Relaxed structures from a DFT study of GaN (P63mc) with Ti on 2.78% of the Ga sites (1.2×10²¹ cm⁻³); periodic array of neutral dopants, at the undoped r2SCAN lattice

They can include metastable forms, forms that only their symmetry keeps from distorting, and reference structures, such as a clean host or a free molecule. Many lattices were held, and may come from another functional.

A doped cell (35 Ga, 36 N and 1 Ti atoms, net moment 0.9 μB), relaxed in r2SCAN on the undoped crystal's lattice:
72
Lattice="4.7758 -8.2719 0 -4.7758 -8.2719 0 0 0 -10.3689" pbc="T T T"
Ga 0.001 -14.706 -10.359
N 0 -14.705 -8.392
N -1.602 -11.944 -8.424
N 1.596 -11.945 -8.423
N -3.185 -9.195 -8.417
N -0.001 -9.19 -8.415
N 3.183 -9.197 -8.423
N -1.59 -6.431 -8.417
N 1.583 -6.428 -8.424
N -0.002 -3.675 -8.415
Ga -0.003 -12.845 -7.794
Ga -1.593 -10.11 -7.778
Ga 1.591 -10.11 -7.781
Ga -3.17 -7.361 -7.785
Ga -0.001 -7.352 -7.778
Ga 3.163 -7.361 -7.794
Ga -1.594 -4.594 -7.778
Ga 1.589 -4.594 -7.777
Ga -0.002 -1.838 -7.778
N -0.017 -12.817 -5.848
N -1.591 -10.11 -5.825
N 1.591 -10.109 -5.828
N -3.125 -7.387 -5.826
N 0.001 -7.354 -5.825
N 3.131 -7.364 -5.848
N -1.599 -4.595 -5.823
N 1.585 -4.591 -5.822
N -0.004 -1.833 -5.823
Ti 0.019 -14.716 -5.243
Ga -1.603 -11.935 -5.178
Ga 1.589 -11.938 -5.185
Ga -3.174 -9.212 -5.176
Ga 0 -9.191 -5.187
Ga 3.174 -9.193 -5.185
Ga -1.569 -6.431 -5.176
Ga 1.575 -6.431 -5.178
Ga -0.007 -3.673 -5.186
N 0.014 -14.714 -3.214
N -1.588 -11.953 -3.226
N 1.593 -11.949 -3.233
N -3.179 -9.197 -3.225
N 0.002 -9.192 -3.234
N 3.185 -9.192 -3.233
N -1.585 -6.436 -3.225
N 1.598 -6.435 -3.226
N 0.001 -3.677 -3.234
Ga 0.007 -12.875 -2.588
Ga -1.586 -10.114 -2.589
Ga 1.592 -10.11 -2.595
Ga -3.174 -7.359 -2.576
Ga 0.006 -7.356 -2.589
Ga 3.194 -7.356 -2.588
Ga -1.59 -4.595 -2.593
Ga 1.592 -4.596 -2.593
Ga 0.001 -1.84 -2.593
N 0 -12.868 -0.63
N -1.59 -10.109 -0.638
N 1.591 -10.11 -0.643
N -3.182 -7.354 -0.625
N 0 -7.355 -0.638
N 3.184 -7.352 -0.63
N -1.591 -4.595 -0.641
N 1.59 -4.594 -0.642
N 0 -1.839 -0.641
Ga -1.595 -11.947 -0.005
Ga 1.594 -11.947 -0.005
Ga -3.184 -9.195 0
Ga 0.001 -9.191 0.001
Ga 3.183 -9.194 -0.005
Ga -1.588 -6.432 0
Ga 1.589 -6.431 -0.005
Ga -0.001 -3.676 0
